Within LDA, a freestanding sheet of MoO3 (isotropic in-plane strain of +0.75%) is found to have an electron affinity of 7.06 eV. Cu4AgPt (Cm, monoclinic) was studied in PBEsol, where its formation energy equals 0.01 eV/atom. H2NbBiO6 (R-3, rhombohedral) was studied in SevenNet-l3i5 (machine-learned potential), where its lowest optical phonon at the zone centre (negative if imaginary) equals -1503 cm⁻¹. TiPt2Pd (P4mm) was studied in EAM (force field), where its elastic constant C44 equals 59.56 GPa, its Poisson's ratio (Hill average) equals 0.390, its longitudinal speed of sound in a polycrystal equals 4.130 km/s, its transverse speed of sound in a polycrystal equals 1.752 km/s and its elastic Debye temperature equals 236.1 K. AuAg2Cl3 (Cmcm) was studied in PBEsol, where its theoretical band gap equals 0.17 eV. As measured, unstrained Si (Fd-3m) has a smallest direct gap of 3.29 eV (single crystal, 300 K, low-field Schottky-barrier electroreflectance). Within HSE06, hexagonal diamond Si (P6_3/mmc, hexagonal) ((0001) in-plane biaxial strain of +1.5%) is found to have a theoretical smallest direct gap of 1.458 eV. Ge5Si (P3m1) (at 1.5 GPa) was studied in GFN1-xTB (tight binding), where its volume equals 23.5 Å³/atom. BiAgPCl (Pm, monoclinic) (under an applied pressure of 1.5 GPa) was studied in PBEsol+D3(BJ), where its density of states within about 0.2 eV of the Fermi level equals 0.213 states/eV per atom. LuNaO2 (I4_1/amd, tetragonal) ((001) in-plane biaxial strain of +1.5%) was studied in PBE, where its volume equals 13.1 Å³/atom. Within PBEsol, GaInAl2O6 (R3, rhombohedral) (+0.8% strain applied along the [11-20] axis) (remark: doubtful) is found to have a hole mass (harmonic mean over directions) of 1.681 m_e. Within r2SCAN+rVV10, PtNiGeSi (Pmn21) (remark: doubtful: it includes the strain energy of another functional's geometry) is found to have a formation energy of -0.47 eV/atom. Within PBE, a freestanding sheet of GaBi2SbTe6 is found to have a mean distance to the nearest neighbour of 2.933 Å, a height between the outermost atoms of 7.653 Å, a lattice constant a of 4.264 Å, a lattice constant b of 7.549 Å and a mean distance from the Ga site to its 6 nearest neighbours of 3.027 Å. Within PBE, ScYN2 (P4/mmm, tetragonal) (+0.8% strain applied along the [110] axis) is found to have an energy relative to the unstrained cell of 0.705 meV/atom and a uniaxial stress, positive in tension of 2.302 GPa. LiPrTl2 (R-3m) (-3.6% biaxial strain in the (10-10) plane, other dimensions held) was studied in MACE-MPA-0 (machine-learned potential), where its energy relative to the unstrained cell equals 19.19 meV/atom and its mean in-plane stress, positive in tension equals -3.507 GPa. MoW2O9 (P4/mmm, tetragonal) (under an applied pressure of 1.5 GPa) was studied in PBE, where its volume equals 13.9 Å³/atom. TiHf3N2 (Amm2, orthorhombic) (+1.2% strain applied along the [001] axis) was studied in PBE, where its density of states within about 0.2 eV of the Fermi level equals 0.440 states/eV per atom, its energy relative to the unstrained cell equals 1.954 meV/atom and its uniaxial stress, positive in tension equals 3.452 GPa. TiHf2GeO8 (P2, monoclinic) (-0.75% strain applied along the [001] axis) was studied in PBEsol (remark: doubtful), where its electron effective mass equals 1.12 m_e. Within PBE+U, Mn2Cs3F9 (P6_3/mmc, hexagonal) is found to have a lattice constant a of 6.421 Å and a lattice constant c of 15.56 Å. Within PBEsol+D3, S (P3121) is found to have a hole mass (harmonic mean over directions) of 0.765 m_e. In experiments on BaSrTi2O6 (alloy, Pm-3m), the smallest direct gap is 3.96 eV (film, optical transmittance). Within GW (G₀W₀@PBE), BaSrTi2O6 (Pm) (+3% uniaxial strain along [100]) is found to have a theoretical smallest direct gap of 4.072 eV. MoZr2N3 (Immm, orthorhombic) was studied in PBE, where its density of states within about 0.2 eV of the Fermi level equals 0.425 states/eV per atom. SnPbCs2Cl6 (P4/mmm, tetragonal) was studied in PET-OMat-S (machine-learned potential), where its volume equals 36.8 Å³/atom. Within PBEsol, GeSiO4 (Pmn21) (+4.5% shear strain between [001] and [100]) is found to have an electron effective mass of 0.37 m_e. Within PBE+U, Ga6Co6Eu (P6/mmm, hexagonal) is found to have a formation energy of -0.20 eV/atom.